With DFT-r2SCAN, we obtain for SrIn2As2O7 (R32) an electron density of states mass of 1.1 m_e, an effective density of conduction states at 300 K of 2.9e+19 per cm³, a distance to the next conduction band of 0.95 eV, a hole mass of 4.1 m_e, a hole density of states mass of 10 m_e and an effective density of valence states at 300 K of 8e+20 per cm³.
With DFT-r2SCAN, we obtain for Nd4GeO8 (Pnma) a volume of 15 Å³ per atom. In the lab, Nd4GeO8 (Pmc21) shows a volume of 14.76 Å³/atom (diffraction).
With DFT-HSE06, we obtain for Ba2Mg2GeSi (P-6m2) a calculated band gap of 0.3 eV.
Calculations on Ga2Te3 (I41md) with DFT-HSE06 yield a calculated least direct gap of 1.85 eV, a calculated band gap with spin-orbit coupling of 1.40 eV and a calculated least direct gap with spin-orbit coupling of 1.58 eV. In experiments on Ga2Te3 (sphalerite type, F-43m), the band gap is 1.1 eV.
Calculations on KSrMoF6 (P-31c) with DFT-HSE06 yield a calculated band gap of 4.3 eV.
Calculations on Al2O3 (R3m) with DFT-r2SCAN yield a formation energy of -3.2 eV per atom. As measured, Al2O3 (phase not stated) has a formation enthalpy of -1669.8 kJ/mol (298 K).
Calculations on SrAg2Al2 (P4/nmm) with DFT-r2SCAN yield a colour CIELAB (L*) of 88, a colour CIELAB (a*) of -1, a colour CIELAB (b*) of 6 and a colour CIELAB (C*) of 6.
With DFT-r2SCAN, we obtain for CoNi3 (I4/mmm) (remark: metallic, and in good metals electrons carry most of the heat) a bulk over shear modulus of 2.07, a longitudinal sound speed of 6.23 km/s, a transverse sound speed of 3.38 km/s, a mean sound speed of 3.77 km/s, a Debye temperature of 511 K and a minimum lattice thermal conductivity of 1.5 W/(m K).
Calculations on Fr2PuO2Br4 (P21/c) with r2SCAN+U yield an energy above hull of 89 meV/atom and a density of 5.37 g/cm³.
Calculations on Sc6GeTe5 (C2/m) with DFT-r2SCAN yield a unscreened plasma energy of free electrons of 2.98 eV, a least unscreened plasma energy over polarisations of 2.79 eV, a lowest plasmon of 16.69 eV, a sunlight absorbed by an opaque piece of 62 %, a daylight through a 10 nm film of 48 % and a width of hyperbolic range of 0.00 eV.
Calculations on CaPdCu4 (P-6m2) with DFT-r2SCAN yield a shear modulus of 45.4 GPa, a Young's modulus of 120 GPa, a Poisson ratio of 0.32, a density of 7.24 g/cm³, a hydrostatic bulk modulus of 109 GPa and a universal anisotropy index of 0.10.
With r2SCAN+rVV10, we obtain for Rb5Te3 (I4/m) a distance to the next valence band of 0.00 eV.